Crystal; Symmetry; Case; Method; V/N [Å³/atom]; experiment
MgSn3O4; P4mm; -; rVV10; 18.3; -
WMoSe4; P-6m2, No. 187; under biaxial strain of -1.2% in the (0001) plane; GFN1-xTB (tight binding); 18.9; -
EuSrSe2; P4/mmm, No. 123; -; DFT-PBE; 30.0; -
Pd4GeSi3; R3, No. 146; -; DFT-PBEsol; 14.4; -
nickeline (NiAs); -; under biaxial strain of -1.6% in the (0001) plane; SevenNet-0 (machine-learned potential); 14.2; unstrained NiAs (P63/mmc): volume 14.07 Å³/atom (diffraction)
Ca2HfSnO6; I4/m, No. 87; -; MACE-MPA-0 (machine-learned potential); 13.1; -
15R-SiC; R3m; -; DFT-PBE; 10.9; SiC (P3m1): volume 10.35 Å³/atom (diffraction)
SiGe; Cm; -; GFN1-xTB (tight binding); 23.1; -
vacancy-ordered double perovskite Cs2SnCl6; Fm-3m; -; DFT-PBE; 34.4; volume 30.77 Å³/atom (diffraction)
NbMoS4; P-6m2, No. 187; -; PBE+D3(BJ); 17.9; -
HfTiIr2Si4; Pm, No. 6; at 6 GPa; DFT-PBEsol; 14.1; -
Sb2S3; Pnma, No. 62; -; CHGNet 0.3.0+D3(BJ) (machine-learned potential); 21.7; volume 24.41 Å³/atom (diffraction)